DFT results

1. LiBaScS3 (Cmcm), interstitial hydrogen (H(i)): r²SCAN, against HSE06's band edges defect's donor level, below the conduction-band bottom 0.33 eV, defect's deepest level, from the nearer band edge 0.33 eV, defect's acceptor level, above the valence-band top 2.08 eV
2. KBiS2 (R-3m): rev-vdW-DF2 formation energy -0.88 eV per atom
3. strontia (P6_3/mmc): HSE volume 17.0 Å³ per atom [measured: SrO (Fm-3m): volume = 17.01 Å³/atom (diffraction)]
4. Ni38TeO40 (Cm): r²SCAN+U bulk modulus 201 GPa
5. MgCdTe2 (I-42d), Sb on Te's site: r²SCAN+rVV10, against HSE06's band edges defect's donor level, below the conduction-band bottom 2.17 eV, dopant acceptor level above the valence-band top 0.81 eV, defect's deepest level, from the nearer band edge 0.81 eV
6. Sr7MgBi4I4 (Pc): HSE computed band gap with spin-orbit coupling 1.19 eV
7. Ni3Mn3V4O16 (C2), (100) surface plane: r²SCAN+U surface energy 1.27 J/m²
8. NaBaTiTaO6 (F-43m), (100) surface plane: r²SCAN surface energy 1.04 J/m²
9. HfMnGe (Pnma), interstitial O: r²SCAN binding energy of one added O atom 2.70 eV, volume that one added O atom takes up 10.6 Å³, change of the cell's net moment with one O atom added 0.13 μB
10. Mg2Al (Fddd): r²SCAN bulk modulus 49 GPa
11. Ho3N2 (P-3m1): r²SCAN+D4 formation energy -1.65 eV per atom
12. Rb2Zn3Se4 (Ibam), (123) surface plane: r²SCAN surface energy 0.29 J/m²